Computed values

Li₂TiVN₃ [R3m, No. 160] by r2SCAN => largest atomic moment 1.02 μB, magnetisation 0.00 T, size of the spin polarisation at Fermi level 0.0 %, lead of parallel spins over the best other order -91 meV per magnetic atom
OsO₂Cl [P4/mmm, No. 123] by r2SCAN => largest atomic moment 0.43 μB, magnetisation 0.00 T, size of the spin polarisation at Fermi level 0.0 %, lead of parallel spins over the best other order -11 meV per magnetic atom
perovskite HoVO₃ by r2SCAN (remark: 4f moments left out) => largest atomic moment 1.50 μB [observed: ordered moment = 3 μB (distorted perovskite, for Ho, 4.2 K, neutron diffraction)]
Mo₂O₅ [Cmmm, No. 65] by r2SCAN => largest atomic moment 0.23 μB, magnetisation 0.00 T, size of the spin polarisation at Fermi level 0.0 %, lead of parallel spins over the best other order -12.8 meV per magnetic atom
PbMo₆S₈ [R3̄, No. 148] by r2SCAN (remark: the magnetic order is undecided) => largest atomic moment 0.12 μB, size of the spin polarisation at Fermi level 11 %, lead of parallel spins over the best other order 1 meV per magnetic atom
TcOsAl₂ [Fm3̄m, No. 225] by r2SCAN => largest atomic moment 0.58 μB, magnetisation 0.00 T, size of the spin polarisation at Fermi level 0.0 %, lead of parallel spins over the best other order -7 meV per magnetic atom
YNb₄TcRu₄ [P4/mmm, No. 123] by r2SCAN (remark: the magnetic order is undecided) => largest atomic moment 0.25 μB, magnetisation 0.06 T, size of the spin polarisation at Fermi level 16 %, lead of parallel spins over the best other order -1 meV per magnetic atom
YCrS₃ [Pnma, No. 62] by r2SCAN => largest atomic moment 2.68 μB, magnetisation 0.00 T, lead of parallel spins over the best other order -9 meV per magnetic atom
1T-VS₂ by r2SCAN (remark: the magnetic order is undecided) => largest atomic moment 1.06 μB, magnetisation 0.21 T, size of the spin polarisation at Fermi level 85 %, lead of parallel spins over the best other order 2 meV per magnetic atom
Sr₂CrSbO₆ [R3̄, No. 148] by r2SCAN (remark: the magnetic order is undecided) => largest atomic moment 2.41 μB, magnetisation 0.00 T, lead of parallel spins over the best other order -0.4 meV per magnetic atom [observed: Sr2CrSbO6 (P-1): ordered moment = 2.368 μB (for Cr, 2 K, neutron powder diffraction)]
BaNiH3 [Pm-3m] by r2SCAN (remark: the magnetic order is undecided) => largest atomic moment 0.14 μB, magnetisation 0.04 T, size of the spin polarisation at Fermi level 8 %, lead of parallel spins over the best other order 3 meV per magnetic atom
Li₂CrO₃ [C2/m, No. 12] by r2SCAN+U => largest atomic moment 1.67 μB, magnetisation 0.00 T, lead of parallel spins over the best other order -7 meV per magnetic atom
ThVB4 [Pbam] by r2SCAN => largest atomic moment 0.98 μB, magnetisation 0.00 T, size of the spin polarisation at Fermi level 0.0 %, lead of parallel spins over the best other order -67 meV per magnetic atom
La₇CoI₁₂ [P1̄, No. 2] by r2SCAN (remark: the magnetic order is undecided) => largest atomic moment 0.87 μB, magnetisation 0.01 T, lead of parallel spins over the best other order -1 meV per magnetic atom
Ta₄VWRu₂ [I4/mmm, No. 139] by r2SCAN+rVV10 => largest atomic moment 0.26 μB, magnetisation 0.03 T, size of the spin polarisation at Fermi level 4 %, lead of parallel spins over the best other order 3 meV per magnetic atom
γ′-Fe₃NiN by r2SCAN => largest atomic moment 2.57 μB, magnetisation 1.94 T, size of the spin polarisation at Fermi level 72 %, lead of parallel spins over the best other order 102 meV per magnetic atom [observed: saturation moment per atom = 1.44 μB]